Calculated properties

Crystal & Symmetry & Case & Theory & Remark & Result & experiment \\
\hline
Al3BN2P2 & P-4m2 & - & DFT-PBEsol & - & Hill shear modulus 92.77 GPa; Hill-averaged Young's modulus 231.3 GPa; elastic modulus C11 302.8 GPa; elastic modulus C12 45.05 GPa; elastic modulus C13 115.6 GPa & - \\
Sc2CS & I-42d & - & DFT-r2SCAN & - & volume 17.7 A^3/atom & - \\
ordered K2Te0.5Se0.5 & P4/mmm & with the lattice vectors of Rb4TeSe & vdW-DF3-opt2 & without LO-TO splitting & highest phonon wavenumber at q = 0 (without LO–TO splitting) 130 cm⁻¹ & - \\
LaAgMgAl4 & P4/mmm & - & DFT-HSE06 & - & mean density of states in a window of roughly ±0.2 eV centred on E_F 0.362 states/eV per atom; Hill shear modulus 44.09 GPa; Hill-averaged Young's modulus 107.9 GPa; elastic modulus C11 135.9 GPa; elastic modulus C12 12.60 GPa; elastic modulus C13 36.26 GPa & - \\
Cd2Hg4STe5 & P3m1 & +1% uniaxial strain along [1-100] & DFT-r2SCAN & without LO-TO splitting & highest phonon wavenumber at q = 0 (without LO–TO splitting) 262 cm⁻¹ & - \\
CrMgCl6 & R-3 & - & DFT-PBEsol & - & mean density of states in a window of roughly ±0.2 eV centred on E_F 0.524 states/eV per atom; near-E_F spin polarization 99.92 %; largest single-site spin moment (m_max) 2.107 μB & - \\
SnInNi & Ima2 & - & PET-OMat-S (machine-learned potential) & - & Hill shear modulus 32.37 GPa; Hill-averaged Young's modulus 85.71 GPa; Hill-averaged Poisson ratio 0.324; longitudinal sound speed in the polycrystalline material 3.822 km/s; shear sound speed (polycrystalline) 1.951 km/s; Debye temperature (elastic) 243.8 K & - \\
CsInTe2 & I-4m2 & - & MACE-MPA-0 (machine-learned potential) & - & elastic modulus C44 10.47 GPa; Hill-averaged Poisson ratio 0.286; longitudinal sound speed in the polycrystalline material 2.518 km/s; shear sound speed (polycrystalline) 1.377 km/s; Debye temperature (elastic) 131.8 K & - \\
PbCaO2S & P4mm & - & DFT-PBEsol & - & ΔE_f -1.55 eV/atom & - \\
AgCu2AsTe4 & I-42m & - & r2SCAN+SOC & - & ΔE_f -0.05 eV/atom & - \\
Zn3CdS3Se & Pmm2 & - & r2SCAN0 & - & theoretical bandgap energy 3.61 eV & - \\
orthorhombic Sb2S3 & - & - & HSE12 & - & theoretical bandgap energy 2.02 eV & band gap = 1.7 eV (orthorhombic stibnite, single crystal, optical absorption) \\